{"compound": "BInNSb", "space_group": "P3m1, #156", "method": "PET-MAD-S 1.6 (machine-learned potential)", "remark": "without LO-TO splitting", "highest zone-center phonon [cm-1]": 874}
{"compound": "zinc(II) oxide (ZnO)", "space_group": "P4₂/mnm, #136", "method": "DFT (PBEsol)", "remark": "without LO-TO splitting", "highest zone-center phonon [cm-1]": 572, "expt.": "ZnO (P63mc): highest zone-centre phonon = 551.7 cm⁻¹ (single crystal, 10 K, inelastic neutron scattering)"}
{"compound": "GeSi", "space_group": "R-3m, #166", "system": "uniaxial strain ∥ [11-20]: +2%", "method": "PET-MAD-S 1.6 (machine-learned potential)", "remark": "without LO-TO splitting", "highest zone-center phonon [cm-1]": 484, "expt.": "Si0.5Ge0.5 (diamond-type random alloy, Fd-3m): highest zone-centre phonon = 490 cm⁻¹ (film, 300 K, Raman scattering)"}
{"compound": "ceria (CeO2)", "space_group": "Fm-3m", "system": "-2% uniaxial strain along [110]", "method": "DFT (PBE)", "remark": "without LO-TO splitting", "highest zone-center phonon [cm-1]": 425, "expt.": "unstrained CeO2 (fluorite, Fm-3m): highest zone-centre phonon = 465 cm⁻¹"}
{"compound": "Al₂BaO₆Zr", "space_group": "R32, #155", "method": "MACE-MPA-0+D3(BJ) (machine-learned potential)", "remark": "without LO-TO splitting", "highest zone-center phonon [cm-1]": 749}
{"compound": "Ni5CuSe6", "space_group": "R-3", "method": "MACE-MPA-0 (machine-learned potential)", "remark": "without LO-TO splitting", "highest zone-center phonon [cm-1]": 183}
{"compound": "Sc2InAl2N5", "space_group": "R-3m", "system": "+1% uniaxial strain along [0001]", "method": "DFT (PBEsol)", "remark": "without LO-TO splitting", "highest zone-center phonon [cm-1]": 707}
{"compound": "boron nitride (BN)", "system": "nanosheet, ε_biax = +2.4% in plane", "method": "DFT (r2SCAN)", "remark": "without LO-TO splitting", "highest zone-center phonon [cm-1]": 1233}